Q: What does r²SCAN give for K₃Rb₃OSe₂ (Fmm2, orthorhombic)?
A: The harmonic average of the effective mass of holes over crystal directions is 0.841 m_0.

Task: estimate the GGA-PBEsol result for Lu₄Ca₃O₉ (R32, rhombohedral).
Answer: lowest zone-centre optic mode frequency (negative when imaginary) -86.23 cm⁻¹, mean clamped-ion dielectric constant 4.089, n_avg (long-wavelength limit, mean over directions) 2.022 and Δn (ne − no) 0.030

Task: estimate the HSE12 result for Sc2SnO5 (Cmc21).
Answer: lowest zone-centre optic mode frequency (negative when imaginary) -135.7 cm⁻¹

Task: estimate the GGA-PBEsol result for BiCuLi₂S₄ (I-42m, tetragonal).
Answer: theoretical bandgap 0.00 eV

Task: estimate the SCAN result for cubic GaAs (+3% uniaxial strain along [001]).
Answer: mean atomic volume 23.1 Å^3/atom
As measured, unstrained GaAs (F-43m) has a volume of 22.59 Å³/atom (diffraction).

Task: estimate the r2SCANh result for AgNCO (P2₁/m, monoclinic) (-3% uniaxial strain along [100]).
Answer: theoretical lowest direct bandgap 4.341 eV

Q: What does SevenNet-0+D3(BJ) (machine-learned potential) give for dehydroxylated pyrophyllite (Al2Si4O11) (P-1) (+2.25% biaxial strain in the (001) plane)?
A: The lowest zone-centre optic mode frequency (negative when imaginary) is 85.64 cm⁻¹.

Task: estimate the HSE12 result for Bi₂YLa (R-3m, rhombohedral).
Answer: mean atomic volume 33.9 Å^3/atom